CdIrAsO6 (space group P-31c) by HSE06 hybrid DFT => calculated least direct gap 1.17 eV
cerium gallium niobium nitride (Ce2GaNbN5) (space group Cmc2_1) by HSE06 hybrid DFT => calculated least direct gap 0.30 eV
CuRbHF6 (space group P1) by r2SCAN meta-GGA => calculated least direct gap 1.30 eV
karrooite (Ti2MgO5) by HSE06 hybrid DFT => calculated least direct gap 4.54 eV, calculated band gap with spin-orbit coupling 4.48 eV; vs lab value: band gap = 3.4 eV (pseudobrookite), band gap = 3.6 eV (298 K)
C12H14O5S (space group P-1) by HSE06 hybrid DFT => calculated least direct gap 6.06 eV, calculated band gap with spin-orbit coupling 5.99 eV
KAg2SbSe4 (space group I-42m) by HSE06 hybrid DFT => calculated least direct gap 1.20 eV, calculated band gap with spin-orbit coupling 0.65 eV, calculated least direct gap with spin-orbit coupling 1.21 eV
Na2BiCO7P (space group P2_1/m) by HSE06 hybrid DFT => calculated least direct gap 5.22 eV, calculated band gap with spin-orbit coupling 4.39 eV, calculated least direct gap with spin-orbit coupling 4.44 eV
BaAlPbH (space group P3m1) by r²SCAN+rVV10 => calculated least direct gap 0.69 eV, calculated band gap with spin-orbit coupling 0.32 eV
PbAgSF (space group P4/nmm) by r2SCAN meta-GGA => calculated least direct gap 2.09 eV, calculated band gap with spin-orbit coupling 1.47 eV
GdBiCu2O2Se2 (space group P4mm) by HSE06 hybrid DFT => calculated least direct gap 1.35 eV
Cs2CrIF6 (space group I4/mmm) by HSE06 hybrid DFT => calculated least direct gap 3.07 eV, calculated band gap with spin-orbit coupling 3.05 eV
W2ZnLa2Ba2O12 (space group R-3) by HSE06 hybrid DFT => calculated least direct gap 4.75 eV, calculated band gap with spin-orbit coupling 4.70 eV, calculated least direct gap with spin-orbit coupling 4.70 eV; vs lab value: band gap = 3.75 eV (powder, diffuse reflectance)
AsF5 (space group P6_3/mmc) by HSE06 hybrid DFT => calculated least direct gap 7.60 eV, calculated band gap with spin-orbit coupling 7.59 eV
CoICl (space group Pna2_1) by r²SCAN+U+rVV10 => calculated least direct gap 2.35 eV, calculated band gap with spin-orbit coupling 2.28 eV
RbRhP2O8 (space group C2/m) by HSE06 hybrid DFT => calculated least direct gap 1.09 eV
silver technetium bromide (Ag6TcBr12) (space group R-3) by HSE06 hybrid DFT => calculated least direct gap 0.16 eV
potassium gallium tungsten oxide (KGaW2O8) (space group P-3m1) by r2SCAN meta-GGA => calculated least direct gap 5.18 eV, calculated band gap with spin-orbit coupling 5.15 eV
TlFeP2O8 (space group I-4m2) by HSE06 hybrid DFT => calculated least direct gap 3.37 eV, calculated band gap with spin-orbit coupling 3.37 eV
potassium scandium titanium telluride (K3Sc2TiTe6) (space group C2/m) by HSE06 hybrid DFT => calculated least direct gap 1.59 eV, calculated band gap with spin-orbit coupling 1.28 eV
K3MgMn2Cl9 (space group P-3m1) by HSE06 hybrid DFT => calculated least direct gap 5.51 eV
alpha-LaB3O6 by GW (G₀W₀@r²SCAN) => calculated least direct gap 8.88 eV, quasiparticle weight at valence top 0.80, quasiparticle weight at conduction bottom 0.86, calculated band gap with spin-orbit coupling 8.79 eV, calculated least direct gap with spin-orbit coupling 8.84 eV
AlNaAs2O7 (space group P2_1/c) by HSE06 hybrid DFT => calculated least direct gap 5.22 eV, calculated band gap with spin-orbit coupling 5.20 eV
Y2CClF (space group P3m1) by r²SCAN+rVV10 => calculated least direct gap 1.62 eV
AgSe3I (space group Pmna) by r²SCAN+rVV10 => calculated least direct gap 1.56 eV, calculated band gap with spin-orbit coupling 1.51 eV